Compound; Space group; Functional; Result; experimental value
GeS2; P42/nmc; HSE; calculated least direct gap 2.46 eV; -
PaO2(OH)·3H2O; P-1; HSE; calculated least direct gap 4.90 eV; -
calcium hexafluorosilicate; P63/m, No. 176; HSE; calculated least direct gap 9.92 eV; -
K2Cu7Sn2O12; C2/m, No. 12; r2SCAN+U+rVV10; calculated least direct gap 1.78 eV; -
Hf3Sn7O20; Cmmm, No. 65; HSE; "calculated least direct gap 3.37 eV; calculated band gap with spin-orbit coupling 3.37 eV"; -
BeGeN2; P-4m2; r²SCAN; calculated least direct gap 3.71 eV; BeGeN2 (Pmc21): band gap 4.9 eV (powder, diffuse reflectance)
GaAl(NH3)Se3; P21, No. 4; HSE; calculated least direct gap 1.91 eV; -
TlBiO3; Pna21, No. 33; HSE; "calculated least direct gap 2.58 eV; calculated band gap with spin-orbit coupling 2.46 eV"; -
Na2CoN; P-3m1, No. 164; HSE; calculated least direct gap 2.24 eV; -
SrMgSiO4; Pnma; HSE; calculated least direct gap 6.19 eV; -
AgGaOS; P21/c, No. 14; HSE; "calculated least direct gap 2.07 eV; calculated band gap with spin-orbit coupling 1.92 eV"; -
Ba4Al6O12(O2); I-42m, No. 121; HSE; calculated least direct gap 4.00 eV; -
Ca2LaAl3Sn2O12; I41/acd, No. 142; HSE; "calculated least direct gap 5.55 eV; calculated band gap with spin-orbit coupling 5.55 eV"; -
PbAlVO5; P31, No. 144; HSE; calculated least direct gap 4.26 eV; -
CaPdO3; Pnma, No. 62; HSE; "calculated least direct gap 1.70 eV; calculated band gap with spin-orbit coupling 1.56 eV"; -
ScAl(BO3)2; R-3, No. 148; HSE; calculated least direct gap 6.75 eV; -